[GGA-PBEsol] hexagonal lanthanum sesquioxide [P-3m1]: B0 = 124 GPa [measured: bulk modulus = 102 GPa (powder, high-pressure X-ray diffraction)]
[SevenNet-l3i5 (machine-learned potential)] W2TiRuO8 [P2/m] (remark: doubtful: it relaxed to a cell whose proportions differ from the given one's by over 8%): B0 = 211 GPa
[MACE-MPA-0 (machine-learned potential)] MoPtSi [F-43m], on the lattice of MoNiSi: B0 = 391 GPa
[PET-OMat-S (machine-learned potential)] HfTaAlC [P-3m1]: B0 = 155 GPa
[PBE+D3(BJ)] Au2FI [Amm2]: B0 = 40 GPa
[MACE-MPA-0 (machine-learned potential)] KTlBr2 [P-3m1]: B0 = 20 GPa
[PET-OMat-S (machine-learned potential)] In2PSb [P-4m2]: B0 = 46 GPa
[PET-OMat-S (machine-learned potential)] MoIrSi [F-43m]: B0 = 224 GPa
[PBE+U] NiZrF6 [Fm-3m]: B0 = 79 GPa
[MACE-MPA-0 (machine-learned potential)] Sr2PbGeO6 [P4/mmm]: B0 = 126 GPa
[SevenNet-0 (machine-learned potential)] Ti2Mo9Cu [C2/m]: B0 = 216 GPa
[MACE-MPA-0 (machine-learned potential)] AgCuSn [P3m1]: B0 = 64 GPa